First-principles data

Task: estimate the r2SCAN result for In3Sb2As [I4/mmm].
Answer: length of lattice vector a 4.223 Å, lattice parameter c 17.89 Å, crystal density 6.903 g/cm3, mean nearest-neighbour (NN) spacing 2.902 Å, shortest bond length from In to its first coordination sphere 2.814 Å and largest In–ligand distance in the first coordination shell 3.132 Å

Q: What does r2SCAN give for CdHgZn6Te8 [Cm] (-3% uniaxial strain along [010])?
A: The length of lattice vector a is 30.16 Å, the cell parameter along the b axis is 4.255 Å, the lattice parameter c is 7.678 Å, the crystal density is 6.015 g/cm3, the mean nearest-neighbour (NN) spacing is 2.664 Å and the shortest bond length from Cd to its first coordination sphere is 2.772 Å.

Q: What does HSE06+D3 give for orthorhombic CdSnO2 [#25] (at 8 GPa)?
A: The length of lattice vector a is 3.706 Å, the cell parameter along the b axis is 11.05 Å, the lattice parameter c is 4.400 Å, the crystal density is 7.276 g/cm3 and the mean nearest-neighbour (NN) spacing is 2.124 Å.

Task: estimate the r²SCAN+rVV10 result for monoclinic GeBi4S7 [#8].
Answer: length of lattice vector a 13.03 Å, cell parameter along the b axis 3.955 Å, lattice parameter c 11.95 Å, crystal density 6.327 g/cm3, mean nearest-neighbour (NN) spacing 2.697 Å and lattice angle β of the conventional cell 105.0 deg

Q: What does r2SCAN give for tetragonal Pd2CuIn [#123] (+2% biaxial strain in the (110) plane)?
A: The length of lattice vector a is 4.069 Å, the lattice parameter c is 3.769 Å, the crystal density is 10.42 g/cm3, the mean nearest-neighbour (NN) spacing is 2.773 Å, the shortest bond length from Pd to its first coordination sphere is 2.773 Å and the largest Pd–ligand distance in the first coordination shell is 2.930 Å.

Task: estimate the HSE06 result for chalcopyrite copper aluminum diselenide (+1% uniaxial strain along [001]).
Answer: length of lattice vector a 5.608 Å, lattice parameter c 11.14 Å, crystal density 4.708 g/cm3, mean nearest-neighbour (NN) spacing 2.412 Å, shortest bond length from Cu to its first coordination sphere 2.446 Å and largest Cu–ligand distance in the first coordination shell 2.446 Å
As measured, unstrained CuAlSe2 (chalcopyrite, I-42d) has a = 5.61, c = 10.92 Å (298 K) and a density of 4.7 g/cm³.

Task: estimate the r2SCAN result for tetragonal TaW2Mo5 [#139].
Answer: length of lattice vector a 6.341 Å, lattice parameter c 6.337 Å, crystal density 13.40 g/cm3 and mean nearest-neighbour (NN) spacing 2.745 Å

Q: What does r2SCAN give for rhombohedral Au2AgSn4 [#166] (at 6 GPa)?
A: The length of lattice vector a is 4.449 Å, the lattice parameter c is 27.55 Å, the crystal density is 10.30 g/cm3, the mean nearest-neighbour (NN) spacing is 2.765 Å, the shortest bond length from Ag to its first coordination sphere is 2.729 Å and the largest Ag–ligand distance in the first coordination shell is 2.880 Å.

Q: What does HSE06+D3 give for NO2 [P-1] (at 3 GPa)?
A: The length of lattice vector a is 3.819 Å, the cell parameter along the b axis is 3.779 Å, the lattice parameter c is 4.934 Å, the crystal density is 2.252 g/cm3, the mean nearest-neighbour (NN) spacing is 1.187 Å and the shortest bond length from O to its first coordination sphere is 1.187 Å.
Measurements on NO2 (solid, Im-3) at ambient pressure find a density of 1.979 g/cm³ (78 K).

Q: What does HSE06 give for orthorhombic Cd5S3Te2 [#44] (+1.5% biaxial strain in the (010) plane)?
A: The length of lattice vector a is 4.413 Å, the cell parameter along the b axis is 21.60 Å, the lattice parameter c is 6.199 Å, the crystal density is 5.133 g/cm3, the mean nearest-neighbour (NN) spacing is 2.616 Å and the shortest bond length from Cd to its first coordination sphere is 2.548 Å.

Q: What does PBEsol give for trigonal Ge5SnS5Se [#156] (at 1.5 GPa)?
A: The length of lattice vector a is 3.799 Å, the lattice parameter c is 18.95 Å, the crystal density is 5.055 g/cm3, the mean nearest-neighbour (NN) spacing is 2.625 Å, the shortest bond length from S to its first coordination sphere is 2.583 Å and the largest S–ligand distance in the first coordination shell is 2.750 Å.

Task: estimate the r2SCAN result for RbCoBiCl6 [P312] (no spin).
Answer: length of lattice vector a 6.716 Å, lattice parameter c 7.049 Å, crystal density 3.414 g/cm3 and mean nearest-neighbour (NN) spacing 2.504 Å

Q: What does r²SCAN+D3(BJ) give for BaCu2Bi4 [Cmmm] (-1.6% biaxial strain in the (010) plane)?
A: The length of lattice vector a is 4.544 Å, the cell parameter along the b axis is 18.51 Å, the lattice parameter c is 4.574 Å, the crystal density is 9.497 g/cm3, the mean nearest-neighbour (NN) spacing is 2.841 Å and the shortest bond length from Cu to its first coordination sphere is 2.531 Å.

Task: estimate the r2SCAN result for arsenopyrite-type rhodium diantimonide (+2.4% uniaxial strain along [100]).
Answer: length of lattice vector a 6.816 Å, cell parameter along the b axis 6.578 Å, lattice parameter c 6.746 Å, crystal density 8.566 g/cm3, mean nearest-neighbour (NN) spacing 2.632 Å and shortest bond length from Sb to its first coordination sphere 2.605 Å
When RhSb2 (P21/c) is measured, a = 6.616, b = 6.56, c = 6.686 Å (powder, on the paper's own axes). When unstrained RhSb2 (P21/c) is measured, the density is 8.85 g/cm³.

Task: estimate the r2SCAN result for rhombohedral V4TiC5 [#166].
Answer: length of lattice vector a 2.955 Å, lattice parameter c 36.19 Å, crystal density 5.673 g/cm3, mean nearest-neighbour (NN) spacing 2.079 Å, shortest bond length from C to its first coordination sphere 2.058 Å and largest C–ligand distance in the first coordination shell 2.130 Å

Q: What does r²SCAN+D3(BJ) give for trigonal HfSn4Se10 [#164] (-0.75% biaxial strain in the (0001) plane)?
A: The length of lattice vector a is 3.780 Å, the lattice parameter c is 31.31 Å, the crystal density is 6.184 g/cm3, the mean nearest-neighbour (NN) spacing is 2.694 Å, the shortest bond length from Sn to its first coordination sphere is 2.699 Å and the largest Sn–ligand distance in the first coordination shell is 2.700 Å.